CrFeB$_2$ (Pmc2$_1$, no. 26) by PBEsol → volume per atom 8.1 Å3/atom
ordered Hf$_{0.75}$Zr$_{0.25}$C (R-3m, no. 166), -2.25% uniaxial strain along [0001], other dimensions held by PET-OMat-S (machine-learned potential) → strain energy 8.631 meV/atom, uniaxial tensile stress (negative in compression) -9.927 GPa
Ti2PBr (P-6m2), +2% biaxial strain in the (0001) plane, other dimensions held by PBE → electronic DOS in a window of about ±0.2 eV centered on the Fermi energy 0.811 states/eV per atom, Fermi velocity averaged over the Fermi surface 1.943 10⁵ m/s, strain energy 7.565 meV/atom, average in-plane stress (σ$_{xx}$ + σ$_{yy}$)/2 (tensile > 0) 3.459 GPa
Fe2HgP2O8 (Fddd) by r2SCAN → net spin moment 0.00 μB per atom
InBAsSb (Pmm2) by MACE-MPA-0 (machine-learned potential) → volume per atom 22.8 Å3/atom
Mn2Pt3Ni3 (P4mm), +3% uniaxial strain along [100], other dimensions held by MACE-MPA-0 (machine-learned potential) → strain energy 10.74 meV/atom, uniaxial tensile stress (negative in compression) 8.201 GPa
ordered RuGe$_{0.25}$Si$_{0.75}$ (R3, no. 146) by PBEsol → volume per atom 13.2 Å3/atom
PbGeBiAs (R3m), -1.5% biaxial strain in the (10-10) plane by rev-vdW-DF2 → electronic DOS in a window of about ±0.2 eV centered on the Fermi energy 0.357 states/eV per atom, Fermi velocity averaged over the Fermi surface 9.619 10⁵ m/s, strain energy 3.988 meV/atom, average in-plane stress (σ$_{xx}$ + σ$_{yy}$)/2 (tensile > 0) -1.537 GPa
Fe$_4$CoNi$_3$ (P4mm, no. 99) by revPBE → net spin moment 1.70 μB per atom
ordered Al$_{0.25}$Ga$_{0.75}$N (Imm2, no. 44) by PBE+D3(BJ) → calculated lowest direct bandgap 1.790 eV; vs expt.: Al0.25Ga0.75N (alloy, P63mc): band gap = 3.95 eV (film, 106 nm, 300 K, spectroscopic ellipsometry)
Li2TaNbS6 (R-3), -1% uniaxial strain along [0001] by PBE → electronic DOS in a window of about ±0.2 eV centered on the Fermi energy 0.050 states/eV per atom
wurtzite ZnO (P6$_3$mc, no. 186) by PBE0@PBE → calculated lowest direct bandgap 3.170 eV; vs expt.: band gap = 3.37 eV (300 K)
Fe$_2$CoNi (P4/mmm, no. 123) by LAK (remark: doubtful: it includes the strain energy of another functional's geometry) → E$_{form}$ -0.06 eV/atom
RbF (F-43m) by PBE+D3(BJ) → E$_{form}$ -2.62 eV/atom; vs expt.: RbF (Fm-3m): formation enthalpy = -557.7 kJ/mol, or -2.89 eV/atom (298 K)
WO$_2$, 2D slab by LDA → calculated electronic band gap 1.41 eV
CsCl-type YZn by PBEsol → Fermi velocity averaged over the Fermi surface 2.911 10⁵ m/s
Ca$_2$TiBiO$_6$ (Fm-3m, no. 225) by PBEsol → volume per atom 13.5 Å3/atom
VTaC$_2$ (P-6m2, no. 187) by MACE-MPA-0 (machine-learned potential) → E$_{form}$ -0.49 eV/atom
FeIr3Ni2 (P3m1) by PBEsol → density ρ 16.70 g/cm^3, ⟨d$_{NN}$⟩ 2.498 Å, lattice parameter a 2.652 Å, c 12.24 Å, average Fe-site bond length (12 nearest neighbors) 2.583 Å
CsCl-type LiAu, +1.5% shear strain between [001] and [110] by PBEsol → electronic DOS in a window of about ±0.2 eV centered on the Fermi energy 0.249 states/eV per atom, strain energy 0.534 meV/atom, stress in shear 0.787 GPa
LuEu$_4$Hg$_{24}$ (I-43m, no. 217) by PBE+U → net spin moment 1.00 μB per atom
PtNiSi$_2$ (Pmn2$_1$, no. 31), +1% uniaxial strain along [010] by AM05 → electronic DOS in a window of about ±0.2 eV centered on the Fermi energy 0.262 states/eV per atom
InAl$_2$BN$_4$ (Pm, no. 6), on the lattice of GaAl2BN4 by PBEsol → electron band mass 0.36 mₑ
sodium thallium chromium oxide NaTlCrO3 (Pna21) by r2SCAN → net spin moment 0.33 μB per atom